DFT results

Q: What does r²SCAN give for La3InO [P4/mmm]?
A: The density of states N(E) averaged over approximately EF ± 0.2 eV is 0.815 states/eV per atom, the Drude plasma energy ħω_p averaged over directions is 4.149 eV, the unscreened plasma energy in the basal plane is 4.495 eV, the unscreened plasma frequency along c is 3.351 eV, the direction-averaged ρλ is 13.65 10⁻¹⁶ Ω m² and the in-plane ρ0 × λ (⊥ c) is 11.45 10⁻¹⁶ Ω m².

Q: What does r²SCAN give for LiGaO2 [I-42d]?
A: The atomic volume is 10.7 Å³ per atom.
In experiments on LiGaO2 (Pna21), the volume is 10.75 Å³/atom (diffraction).

Task: estimate the vdW-DF3-opt1 result for SnGe [P-3m1].
Answer: atomic volume 28.5 Å³ per atom

Task: estimate the GAM result for RaInO6I [P312].
Answer: formation energy per atom -1.21 eV/atom

Q: What does HSE give for In2Ga3P2As3 [Imm2] (+1% equibiaxial strain in (001))?
A: The computed smallest valence-to-conduction band gap at the same k-point is 1.051 eV, the strain energy is 1.648 meV atom⁻¹ and the average in-plane stress (σxx + σyy)/2 (tensile > 0) is 1.087 GPa.

Q: What does HSE give for MgSc2Pd3 [P4/mmm] (10 GPa) (remark: doubtful)?
A: The density of states N(E) averaged over approximately EF ± 0.2 eV is 0.428 states/eV per atom.

Q: What does r²SCAN give for Ca2ZnO3 [P-3m1]?
A: The CBM effective mass is 0.40 m_0.

Q: What does DD-RSH-CAM give for TiGeO4 [I-4m2]?
A: The computed smallest valence-to-conduction band gap at the same k-point is 5.632 eV.